First-principles data

compound  symmetry  case  method  remark  result  observed
scandium aluminum oxide (Sc3AlO)  Pm-3m  -  MACE-MPA-0 (machine-learned potential)  -  Voigt–Reuss–Hill shear modulus 63.36 GPa; aggregate Young's modulus Y (VRH) 154.1 GPa; elastic constant C11 157.4 GPa; elastic constant C12 57.08 GPa; elastic constant C44 74.07 GPa; Poisson's ratio νH in the Hill approximation 0.216  -
SrCaBi4O8  Cm  -  MACE-MPA-0+D3(BJ) (machine-learned potential)  -  Voigt–Reuss–Hill shear modulus 19.41 GPa; aggregate Young's modulus Y (VRH) 48.78 GPa; Poisson's ratio νH in the Hill approximation 0.257  -
As2BaO8Ti  P-3  -  MACE-MPA-0 (machine-learned potential)  -  Voigt–Reuss–Hill shear modulus 22.35 GPa; aggregate Young's modulus Y (VRH) 56.60 GPa; elastic constant C11 83.35 GPa; elastic constant C12 11.42 GPa; elastic constant C13 30.43 GPa; elastic constant C33 53.32 GPa  -
CoNiPt2 intermetallic  Pmm2  -  PET-OMat-S (machine-learned potential)  -  Voigt–Reuss–Hill shear modulus 93.42 GPa; aggregate Young's modulus Y (VRH) 240.0 GPa; highest phonon frequency at q = 0 for the cell used in the calculation 227.0 cm^-1; energy relative to the Pmmm ordering with 17% unlike pairs -2.508 meV atom⁻¹; Poisson's ratio νH in the Hill approximation 0.284; aggregate compressional wave velocity VP 4.436 km s⁻¹  -
Co2Pd2Ni3  Imm2  -  PET-OMat-S (machine-learned potential)  -  Voigt–Reuss–Hill shear modulus 79.15 GPa; aggregate Young's modulus Y (VRH) 205.9 GPa; Poisson's ratio νH in the Hill approximation 0.301; aggregate compressional wave velocity VP 5.312 km s⁻¹; shear sound speed (polycrystalline) 2.834 km s⁻¹; Debye temperature (elastic) 409.5 K  -
MgSc2HfO6  P-6m2  -  SevenNet-l3i5 (machine-learned potential)  -  Voigt–Reuss–Hill shear modulus 27.90 GPa; aggregate Young's modulus Y (VRH) 79.18 GPa; elastic constant C11 227.1 GPa; elastic constant C12 217.3 GPa; elastic constant C13 92.27 GPa; elastic constant C33 234.1 GPa  -
As3In4N  P3m1  keeping the In4NP3 lattice  PET-OMat-S (machine-learned potential)  -  Voigt–Reuss–Hill shear modulus 19.60 GPa; aggregate Young's modulus Y (VRH) 54.55 GPa; elastic constant C11 108.6 GPa; elastic constant C12 70.47 GPa; elastic constant C13 63.52 GPa; elastic constant C33 148.0 GPa  -
Nb8Ni3Au intermetallic  C2/m  -  MACE-MPA-0 (machine-learned potential)  -  Voigt–Reuss–Hill shear modulus 47.55 GPa; aggregate Young's modulus Y (VRH) 131.8 GPa; Poisson's ratio νH in the Hill approximation 0.385; aggregate compressional wave velocity VP 5.183 km s⁻¹; shear sound speed (polycrystalline) 2.238 km s⁻¹; Debye temperature (elastic) 297.1 K  -
Zn5MnPt6 intermetallic  Immm  -  SevenNet-0 (machine-learned potential)  not the ground state  Voigt–Reuss–Hill shear modulus 34.41 GPa; aggregate Young's modulus Y (VRH) 96.81 GPa; Poisson's ratio νH in the Hill approximation 0.407; aggregate compressional wave velocity VP 3.876 km s⁻¹; shear sound speed (polycrystalline) 1.536 km s⁻¹; Debye temperature (elastic) 211.4 K  -
LiH  Fm-3m  -  DFT (PBEsol)  -  Voigt–Reuss–Hill shear modulus 44.81 GPa; aggregate Young's modulus Y (VRH) 95.87 GPa; elastic constant C11 90.49 GPa; elastic constant C12 10.46 GPa; elastic constant C44 48.33 GPa  shear modulus 35 GPa (polycrystal, 298 K, 7Li isotope, ultrasound), Young's modulus 78.1 GPa (polycrystal, 298 K, 6Li isotope, ultrasound), C11 67.5 GPa (NaCl type, single crystal, 298 K, 7Li isotope, ultrasonic), C12 15 GPa (single crystal, ultrasonic), C44 46.04 GPa (single crystal, 298 K, natural Li isotopes, adiabatic)
Fe2Co3Ga intermetallic  P-3m1  -  MACE-MPA-0 (machine-learned potential)  -  Voigt–Reuss–Hill shear modulus 100.7 GPa; aggregate Young's modulus Y (VRH) 259.9 GPa; elastic constant C11 375.3 GPa; elastic constant C12 142.6 GPa; elastic constant C13 107.4 GPa; elastic constant C33 392.4 GPa  -
AsITe  P3m1  -  PET-MAD-S 1.6+D3(BJ) (machine-learned potential)  -  Voigt–Reuss–Hill shear modulus 14.43 GPa; aggregate Young's modulus Y (VRH) 35.78 GPa; elastic constant C11 58.66 GPa; elastic constant C12 16.97 GPa; elastic constant C13 9.43 GPa; elastic constant C33 30.35 GPa  -
yttrium gallium oxide (YGaO3)  Pm-3m  -  MACE-MPA-0 (machine-learned potential)  -  Voigt–Reuss–Hill shear modulus 93.24 GPa; aggregate Young's modulus Y (VRH) 240.2 GPa; elastic constant C11 318.2 GPa; elastic constant C12 124.1 GPa; elastic constant C44 90.79 GPa; Poisson's ratio νH in the Hill approximation 0.288  -
NiAs-type MgSe  -  -  DFT (PBEsol)  -  Voigt–Reuss–Hill shear modulus 35.42 GPa; aggregate Young's modulus Y (VRH) 89.92 GPa; elastic constant C11 114.1 GPa; elastic constant C12 47.05 GPa; elastic constant C13 30.30 GPa  -
Pt4NiCd intermetallic  P4/mmm  -  MACE-MPA-0 (machine-learned potential)  -  Voigt–Reuss–Hill shear modulus 66.71 GPa; aggregate Young's modulus Y (VRH) 180.2 GPa; elastic constant C11 302.9 GPa; elastic constant C12 119.6 GPa; elastic constant C13 174.3 GPa; elastic constant C33 267.7 GPa  -
BiInO3  Pnma  -  DFT (r2SCAN)  -  Voigt–Reuss–Hill shear modulus 60.23 GPa; aggregate Young's modulus Y (VRH) 159.3 GPa; Poisson's ratio νH in the Hill approximation 0.322; aggregate compressional wave velocity VP 5.063 km s⁻¹; shear sound speed (polycrystalline) 2.594 km s⁻¹  -
CoNi3Cu4 intermetallic  P4mm  -  EAM (force field)  -  Voigt–Reuss–Hill shear modulus 67.22 GPa; aggregate Young's modulus Y (VRH) 173.4 GPa; elastic constant C11 191.5 GPa; elastic constant C12 115.2 GPa; elastic constant C13 110.6 GPa; elastic constant C33 181.3 GPa  -
BrHPbSe  P6_3mc  -  DFT (r2SCAN)  -  Voigt–Reuss–Hill shear modulus 3.85 GPa; aggregate Young's modulus Y (VRH) 10.66 GPa; elastic constant C11 27.31 GPa; elastic constant C12 25.18 GPa; elastic constant C13 4.85 GPa  -
S2Sb4Se  R-3m  -  DFT (LDA)  -  Voigt–Reuss–Hill shear modulus 28.33 GPa; aggregate Young's modulus Y (VRH) 71.83 GPa; elastic constant C11 100.9 GPa; elastic constant C12 37.57 GPa; elastic constant C13 36.27 GPa; elastic constant C33 58.99 GPa  -
Mn2Ni5Co intermetallic  P3m1  -  MEAM (force field)  -  Voigt–Reuss–Hill shear modulus 76.33 GPa; aggregate Young's modulus Y (VRH) 200.0 GPa; elastic constant C11 293.9 GPa; elastic constant C12 134.8 GPa; elastic constant C13 107.0 GPa; elastic constant C33 296.1 GPa  -
ZnAs2Te  R3m  -  r2SCAN+D3(BJ)  -  Voigt–Reuss–Hill shear modulus 27.09 GPa; aggregate Young's modulus Y (VRH) 69.04 GPa; elastic constant C11 92.41 GPa; elastic constant C12 41.92 GPa; elastic constant C13 26.72 GPa  -
As4STe2  R-3m  -  r2SCAN+D3(BJ)  -  Voigt–Reuss–Hill shear modulus 23.99 GPa; aggregate Young's modulus Y (VRH) 58.91 GPa; elastic constant C11 118.2 GPa; elastic constant C12 29.84 GPa; elastic constant C13 25.19 GPa; elastic constant C33 25.24 GPa  -
Na2Zn7Al intermetallic  P-4m2  -  SevenNet-0 (machine-learned potential)  -  Voigt–Reuss–Hill shear modulus 7.32 GPa; aggregate Young's modulus Y (VRH) 20.75 GPa; elastic constant C11 41.43 GPa; elastic constant C12 40.45 GPa; elastic constant C13 39.34 GPa; elastic constant C33 70.36 GPa  -
TiCo4Cu  F-43m  -  EAM (force field)  -  Voigt–Reuss–Hill shear modulus 61.51 GPa; aggregate Young's modulus Y (VRH) 162.5 GPa; elastic constant C11 214.2 GPa; elastic constant C12 119.9 GPa; elastic constant C44 73.49 GPa; Poisson's ratio νH in the Hill approximation 0.321  -